Computed values

We ran MS2 on CrSc₃O₆ (space group R3̄) (remark: without LO-TO splitting) and found that its top optical phonon is 696 cm-1. When Dy₂Ba₃P₄S₁₆ (space group Pbcn) is calculated with HSE06+D3, the volume is 23.7 Å³/atom. As measured, it has a volume of 24.72 Å³/atom (293 K, diffraction). When Zn₂EuP₂ (space group P3̄m1) is calculated with HSEsol, the Debye temperature is 361 K. We ran DD-RSH-CAM with spin-orbit coupling on BiSeI (space group Pnma) (lattice parameters and atomic positions from r2SCAN+rVV10) and found that its computed band gap is 1.61 eV. In the lab, it shows a band gap of 1.29 eV (powder, diffuse reflectance). We ran G0W0 from HSE06 on rock-salt NaF (space group Fm-3m) (on the r2SCAN structure) and found that its computed band gap is 12.37 eV. Measurements on NaF (Fm-3m) find a band gap of 11.5 eV. When IrCr₃ (space group Pm3̄n) is calculated with r2SCAN+rVV10, the cohesive energy is 4.74 eV per atom. We ran PBE+D3 on TeCl₄ (space group C2/c) and found that its computed band gap is 2.97 eV. We ran r2SCAN with independent particles and r2SCAN's gap, at long wavelengths on wurtzite BeO (geometry optimized with r2SCAN) and found that its refractive index is 1.71 and its birefringence is 0.0143. When it is measured, the refractive index is 1.728 (bromellite, single crystal, birefringent) and the size of the birefringence is 0.015 (bromellite, at 589 nm). We ran optB86b-vdW on AlZrNi₂ (space group Fm3̄m) and found that its net moment is 0.00 μB/atom. We ran r2SCAN+rVV10 with independent particles and HSE06's gap on zinc blende GaSb (lattice parameters and atomic positions from r2SCAN+rVV10) and found that its electronic permittivity is 13.7. As measured, it has an electronic permittivity of 14.44 (zincblende, 4 K, infrared reflectivity). We ran r2SCAN+D3 on c-BAs (remark: of the electrons alone, at long wavelengths) and found that its refractive index is 3.04 and its birefringence is 0.000. Experiment gives it a refractive index of 3.04 (zincblende, at 908 nm). We ran PBEsol on cubic perovskite MnTlCl₃ (space group Pm3̄m) and found that its isotropic shear modulus is 18.9 GPa, its isotropic Young's modulus is 49.0 GPa, its isotropic Poisson's ratio is 0.298, its elastic constant C11 is 68.9 GPa, its elastic constant C12 is 26.2 GPa and its elastic constant C13 is 26.2 GPa. When calcite CaCO₃ (space group R3̄c) is calculated with HSE06, the computed least direct gap is 7.36 eV. When Ni₂LuB₂C (space group I4/mmm) is calculated with rVV10, the bulk modulus is 186 GPa. When PdH (space group Fm-3m) is calculated with optB86b-vdW, the lattice constant a is 4.105 Å. Experiment gives it a = 4.02 Å (diffraction). When Pb₂V₃O₁₈Se₅ (space group Pnma) is calculated with LAK, the spin moment of V is 0.73 μB. When VCsO₃ (space group Pbcm) is calculated with PBE0 (remark: it relaxed far from the starting structure), the volume is 22.1 Å³/atom. Experiment gives VCsO3 (Pbcm) a volume of 19.11 Å³/atom (diffraction). When MnP-type NiSi (space group Pnma) is calculated with HSE06, the elastic constant C33 is 261 GPa, the elastic constant C44 is 130 GPa and the elastic constant C66 is 143 GPa. When SnZnLi₂Se₄ (space group Pc) is calculated with PBEsol, the volume is 24.4 Å³/atom. Experiment gives SnZnLi2Se4 (Pc) a volume of 24.45 Å³/atom (296 K, diffraction). We ran PBE+U on MnPSe₃ (space group R3̄) and found that its lattice constant a is 6.469 Å and its lattice constant c is 23.158 Å. Experiment gives it a = 6.394, c = 20.019 Å (100 K). We ran PBE0 on chalcopyrite ZnGeP₂ (space group I4̄2d) and found that its bulk modulus is 84 GPa. Experiment gives it a bulk modulus of 79 GPa (energy-dispersive x-ray diffraction in a diamond anvil cell). When orthorhombic LaFeO3 (space group Pnma) is calculated with HSE06, the computed least direct gap is 3.64 eV. We ran r2SCANh on InBa₃S₄Cl (space group I4/mcm) and found that its volume is 28.4 Å³/atom. As measured, it has a volume of 27.93 Å³/atom (296 K, diffraction). We ran r2SCAN on wurtzite InN (space group P6₃mc) and found that its longitudinal speed of sound is 5.59 km/s and its Debye temperature is 384 K. In the lab, InN (P63mc) shows a Debye temperature of 660 K (wurtzite, calorimetric, calorimetry).